Simulation summary

- VPdPt (Fmm2): mBEEF (remark: doubtful: it includes the strain energy of another functional's geometry) total energy with respect to the Pmmm-ordered phase -7.776 meV/atom
- Ru-Cu compound Ru2Cu3 (#166): HSEsol electronic DOS in a window of about ±0.2 eV centered on the Fermi energy 0.563 states/eV per atom
- Hf3TiO8 (P-4m2): GGA-PBEsol electron band mass 1.24 m0
- Al2C6Cl10N2S4 (#2): rVV10 ΔE_f -0.65 eV/atom
- Mg-Pd-Hg compound Mg4PdHg2 (#166): HSE calculated bandgap 0.00 eV
- Hf-Zr-Co-Bi compound Hf3Zr3CoBi2 (#189): DFT-LDA electronic DOS in a window of about ±0.2 eV centered on the Fermi energy 0.793 states/eV per atom
- hexagonal tantalum diboride, -1% uniaxial strain along [0001]: MVS electronic DOS in a window of about ±0.2 eV centered on the Fermi energy 0.342 states/eV per atom, mean carrier speed at the Fermi energy 8.571 10⁵ m/s
- Ge3Ni5Pt3Si5 (#8), at 3 GPa: HISS electronic DOS in a window of about ±0.4 eV centered on the Fermi energy 0.219 states/eV per atom
- C8H7ClO2Ru (#2), +3% biaxial strain in the (001) plane: r²SCAN+D3(BJ) longest Ru–X distance (X = first-shell neighbor) 1.861 Å
- W3Mo2 (Fmmm), +1.5% uniaxial strain along [001]: DFT-LDA (remark: doubtful) ΔE vs. the undeformed cell 4.051 meV/atom
- sodium lithium iridium oxide (Na2Li2IrO4) (#12): PET-OMat-S (machine-learned potential) bulk modulus K 73 GPa
- CoNiSi2 (P21): GGA-PBEsol (remark: doubtful: the average over energy may be far from the value at the Fermi level itself, and can even change the other way) electronic DOS in a window of about ±0.2 eV centered on the Fermi energy 0.407 states/eV per atom
- dolomite CaMgC2O6 (R-3), +0.8% uniaxial strain along [11-20]: PET-OMAD-S (machine-learned potential) volume per atom 10.7 Å3/atom; vs experimental value: unstrained CaMgC2O6 (R-3): volume 10.67 Å³/atom (diffraction)
- Ni-Zn compound NiZn3 (#139), on the lattice of NiAu3: revTPSS mean carrier speed at the Fermi energy 7.542 10⁵ m/s, largest local magnetic moment (spin contribution) 0.000 μB
- rhombohedral double perovskite Ba2BiO6Ta: GW (G0W0 from PBE) calculated bandgap 3.42 eV; vs experimental value: Ba2BiO6Ta (R-3): band gap 3.2 eV (film, 40 nm, optical absorption)
- CdGe4O2S12Sr4Zn (#81): TM (remark: doubtful: it includes the strain energy of another functional's geometry) ΔE_f -1.34 eV/atom
- K5AgO2Te (P4/mmm): GGA-PBEsol single-crystal elastic constant C13 15.30 GPa, single-crystal elastic constant C33 52.84 GPa, single-crystal elastic constant C44 7.77 GPa, Hill-averaged Poisson ratio 0.298, longitudinal sound speed in the polycrystalline material 3.667 km s⁻¹, transverse elastic wave velocity in the polycrystal 1.968 km s⁻¹
- Fe-Ga compound Fe7Ga (#139), on the lattice of Fe7Sn: TASK net spin moment 2.46 μB/atom
- V-Ni compound V3Ni2 (#15): r²SCAN volumetric mass density 7.467 g cm⁻³, mean distance to the closest neighbouring atom 2.468 Å, cell parameter a 8.697 Å, unit-cell edge length b 4.600 Å, length of lattice vector c 6.525 Å, lattice angle β of the conventional cell 112.9 degrees
- 4H-germanium carbide, -4.5% uniaxial strain along [0001]: r²SCAN+D3(BJ)-ATM (remark: without LO-TO splitting) top zone-centre optical mode 855 cm^-1
- magnesium vanadium oxide (MgV2O5) (#63), at 6 GPa: r²SCAN (remark: doubtful) hole effective mass (harmonic mean over directions) 4.907 m0
- Mg2O8P2Sr (#148), on the lattice of SrMg2As2O8: mBEEF electron band mass 0.45 m0
- Li2Na2O2S2Zr (#12): TASK electron band mass 1.69 m0
- sulfur (S) (#15), +1.5% biaxial strain in the (100) plane: rev-vdW-DF2 electron band mass 0.71 m0